Simulation summary

Task: estimate the r2SCAN+U result for manganese uranate in Imma, No. 74.
Answer: theoretical energy gap 0.68 eV

Q: What does r2SCAN give for orthorhombic MnFeP in Pnma?
A: The shear modulus is 109 GPa and the tensile modulus is 273 GPa.

Task: estimate the r2SCAN result for kusachiite (copper bismuth oxide).
Answer: bulk modulus 61 GPa

Task: estimate the r2SCAN result for Ti3Mo3B4 in Amm2, No. 38.
Answer: magnetic moment 0.00 μ_B/atom

Q: What does r2SCAN+rVV10 with independent particles and G0W0's gap, at long wavelengths give for K2ZnTe2 in Ibam (gap: G0W0, wavelength: 589, thickness: 500)?
A: The independent-particle refractive index in the long-wavelength limit is 2.11 and the long-wavelength birefringence in the independent-particle approximation is 0.101.

Task: estimate the the relaxation of a second structure type (r2SCAN) result for half-Heusler MgNiBi.
Answer: DFT bandgap change ΔE_g on going to the ZrBeSi-type phase 0.00 eV and ΔV/V_0 (original phase → ZrBeSi-type) -3.2 %

Q: What does the RPA on the volume (on PBEsol's orbitals) give for NaMgBO3 in C2/c, No. 15?
A: The RPA equilibrium volume is 9.98 Å^3/atom.
As measured, it has a volume of 10.02 Å³/atom (295 K, diffraction).

Q: What does HSE06 give for SbSeI in Pnma?
A: The theoretical energy gap is 1.99 eV.
Measurements on SbSeI (Pnma) find a band gap of 1.7 eV (powder, diffuse reflectance).

Task: estimate the HSE06 result for sodium chloride in P6_3/mmc, No. 194.
Answer: theoretical energy gap 6.13 eV
In experiments on NaCl (phase not stated), the band gap is 8.5 eV (approximate, exciton absorption not clearly separated, optical absorption).

Q: What does r2SCAN give for the (111) surface of ZrP2 in Pnma?
A: The surface energy σ is 1.20 J m-2.

Q: What does HSE06 give for Tl2Ag2GeTe4 in Fmm2, No. 42?
A: The theoretical energy gap is 0.54 eV.

Task: estimate the r2SCAN+U result for β-nickel pyrophosphate.
Answer: shear modulus 69 GPa and tensile modulus 178 GPa